LDA gives SnSiO₄ (Pc) a wavenumber of the lowest-lying optical phonon at the Brillouin zone centre (negative if imaginary) of 50.26 cm⁻¹, a relative permittivity ε_r (electronic contribution, averaged over directions) of 2.993 and a directionally averaged long-wavelength refractive index of 1.730.

r2SCAN gives AgNaO (silver sodium oxide) (P4/mmm) (P = 2.5 GPa) a mean atomic volume of 14.7 A^3/atom. In experiments on AgNaO (I-4m2) at ambient pressure, the volume is 17.37 Å³/atom (diffraction).

PBE+D3(BJ) gives HfS2 (P63mc) a K_0 of 41 GPa. Experiment gives HfS2 (P-3m1) a bulk modulus of 31.9 GPa.

LDA predicts that CaCH2O3Cl (C2/m) (+2% biaxial strain in the (001) plane, other dimensions held) has a calculated electronic band gap of 3.49 eV.

HSE06 gives K₂ClBr (C2/m) (under +4.5% shear between [100] and [010]) a calculated electronic band gap of 5.83 eV.

PET-OMat-S (machine-learned potential) predicts that CdZn₃S₃Se (P3m1) has a wavenumber of the lowest-lying optical phonon at the Brillouin zone centre (negative if imaginary) of 40.03 cm⁻¹.

PBE predicts that Ir₂PdNiSi₄ (iridium palladium nickel silicide) (Pm) (under +4.5% shear between [100] and [010]) has an avg. NN distance r_NN of 2.380 Å, a d_min(Si–first shell) of 2.345 Å and a longest Si–X distance (X = first-shell neighbor) of 2.907 Å.

LDA+U predicts that Hf₃VS₈ (hafnium vanadium sulfide) (P3̄m1) ((0001) biaxial strain, ε = +1%) has a net magnetization of 0.10 μB/atom.

PBE gives Cu₂BrI (Pmc2₁) (constrained to the Cu₂ClI lattice) a K_0 of 58 GPa.

PBE predicts that Sr2NCl (R-3m) (-3% biaxial strain in the (0001) plane) has a wavenumber of the lowest-lying optical phonon at the Brillouin zone centre (negative if imaginary) of 105.5 cm⁻¹.

LDA (VWN) gives cubic nickelous oxide (remark: not the ground state) an electronic DOS in a window of about ±0.2 eV centered on the Fermi energy of 0.995 states/eV per atom, an average Fermi velocity of 3.992 10⁵ m/s and a maximum local spin moment of 0.000 Bohr magnetons. When it is measured, the ordered moment is 1.8 μB (rock salt, for Ni, approximate).

PBEsol gives TiFe₂Pd intermetallic (P4mm) an electronic DOS in a window of about ±0.2 eV centered on the Fermi energy of 0.807 states/eV per atom, an average Fermi velocity of 2.527 10⁵ m/s, a degree of spin polarisation around E_F of -57.19 % and a maximum local spin moment of 2.886 Bohr magnetons.

PBE+D3(BJ) gives La₅Pb₃ intermetallic (P6₃/mcm) an electronic DOS in a window of about ±0.4 eV centered on the Fermi energy of 1.054 states/eV per atom.

optB88-vdW gives Ge7C (C2/m) (remark: doubtful: it includes the strain energy of another functional's geometry) an E_form of 0.30 eV atom⁻¹.

Stillinger-Weber (force field) gives Hg₆S₅Se (P3m1) a G_VRH of 23.18 GPa, a Young's modulus (Voigt–Reuss–Hill average) of 62.18 GPa, an elastic stiffness constant C11 of 98.22 GPa, an elastic stiffness constant C12 of 51.57 GPa, an elastic stiffness constant C13 of 46.58 GPa and an elastic stiffness constant C33 of 102.7 GPa.

PET-OMat-S (machine-learned potential) gives TaWMo₂N₄ (tantalum tungsten molybdenum nitride) (P3m1) a mean atomic volume of 10.3 A^3/atom.

PET-OMat-S (machine-learned potential) gives In₃Ga₄AlAs₈ (indium gallium aluminum arsenide) (Pm) ((001) biaxial strain, ε = +1%) a mean atomic volume of 26.2 A^3/atom.

LDA predicts that V₃CN₂ (R32) (constrained to the Nb₃CN₂ lattice) has a calculated electronic band gap of 0.00 eV.

SCAN predicts that bulk Janus 3R-MoSSe has a calculated min. direct gap of 1.764 eV.

LDA gives Ga₄TeSe₂S (P3m1) a calculated min. direct gap of 0.225 eV.

PBEsol predicts that niobium hemicarbide (P3̄m1) has a mass density of 7.961 g/cm3, an avg. NN distance r_NN of 2.177 Å, an a-axis lattice constant of 3.106 Å, a cell length c of 4.939 Å and a mean distance between the niobium site and the 3 closest atoms of 2.177 Å. When it is measured, the density is 7.85 g/cm³ (Mo2C type, x-ray) and a = 3.128, c = 4.974 Å (Mo2C type, pseudohexagonal).

WC gives Al₂AsSb (P3m1) ((0001) in-plane biaxial strain of -3%, no out-of-plane cell relaxation) a calculated electronic band gap of 0.46 eV.

PBE predicts that SnGeO₄ (P2₁/c) ((001) in-plane biaxial strain of +3%, no out-of-plane cell relaxation) (remark: doubtful: the gap is so narrow that the bands may be inverted) has a hole effective mass m_h* harmonically averaged over directions of 2.184 m0.

rev-vdW-DF2 gives cotunnite-type SnCl2 (Pnma) (+1.5% biaxial strain in the (100) plane) a longest Sn–X distance (X = first-shell neighbor) of 3.297 Å and an out-of-plane strain ε_⊥ for the (100) orientation of -1.206 %.

WC predicts that Mn6O (P-31m) has an electronic DOS in a window of about ±0.2 eV centered on the Fermi energy of 1.152 states/eV per atom.

PBEsol predicts that Ru₃Ir₂Co intermetallic (C2/m) ((100) biaxial strain, ε = +0.5%) has a longest Co–X distance (X = first-shell neighbor) of 2.673 Å and an out-of-plane strain ε_⊥ for the (100) orientation of -0.271 %.

PBEsol gives Fe₆PdNi intermetallic (P4/mmm) a net magnetization of 2.10 μB/atom.

LDA (VWN) predicts that Mg3P (Pm-3m) has an electronic DOS in a window of about ±0.2 eV centered on the Fermi energy of 0.379 states/eV per atom.

MACE-MPA-0 (machine-learned potential) gives TiPt2Al3 (P-3m1) a K_0 of 129 GPa.

PBEsol predicts that 1T-LiTiS2 (P-3m1) has an E_form of -1.51 eV atom⁻¹.

SevenNet-0 (machine-learned potential) predicts that CsCu₂I₃ (cesium copper iodide) (Cmcm) (remark: doubtful: it relaxed to a cell whose proportions differ from the given one's by over 8%) has a mean atomic volume of 39.0 A^3/atom. Experimentally, it has a volume of 35.30 Å³/atom (diffraction).

PBEsol gives Co₂GeSi (P2₁) (under uniaxial strain of +2% in the [100] direction) a longest Co–X distance (X = first-shell neighbor) of 2.825 Å and an avg. transverse strain ε_T of -0.587 %.